DFT results

Task: estimate the r²SCAN result for Tl4Pd2Li3 (space group P-3m1).
Answer: volume 19.0 A^3/atom

Q: What does r²SCAN give for Pa2GeSi5 (space group P4/mmm)?
A: The volume is 17.6 A^3/atom.

Task: estimate the r²SCAN result for Ta2Ti2PbCa2O12 (space group P1).
Answer: volume 12.4 A^3/atom

Task: estimate the r2SCAN+U result for FeCoLi2O4 (space group P2/m).
Answer: volume 8.6 A^3/atom

Task: estimate the r²SCAN result for MoW3 (space group Pm-3n).
Answer: volume 16.1 A^3/atom

Task: estimate the r2SCAN+U result for WO3 (space group R3).
Answer: volume 17.0 A^3/atom
In experiments on WO3 (P21/c), the volume is 13.22 Å³/atom (diffraction).

Task: estimate the r2SCAN+rVV10 result for SrCaO4 (space group C2/m).
Answer: volume 13.7 A^3/atom

Q: What does rev-vdW-DF2 give for ZnBa2 (space group I4/mmm)?
A: The volume is 41.4 A^3/atom.

Q: What does r²SCAN give for Be2NiFe (space group P4/mmm)?
A: The volume is 9.1 A^3/atom.

Q: What does r²SCAN give for GeO (space group P212121)?
A: The volume is 15.4 A^3/atom.

Q: What does r²SCAN give for ScCaSrN2 (space group P3m1)?
A: The volume is 19.1 A^3/atom.

Q: What does r²SCAN give for Ti3N2 (space group P-3m1)?
A: The volume is 11.3 A^3/atom.

Q: What does HSEsol give for NiCuO2 (space group I41/amd)?
A: The volume is 9.1 A^3/atom.

Task: estimate the r²SCAN result for Lu2Pb4O7 (space group Ima2) (no spin).
Answer: volume 18.4 A^3/atom

Q: What does r2SCAN+rVV10 give for PtIn (space group Pm-3m)?
A: The volume is 17.4 A^3/atom.

Task: estimate the r²SCAN result for Co9Fe3Si4 (space group I4/mmm).
Answer: volume 10.8 A^3/atom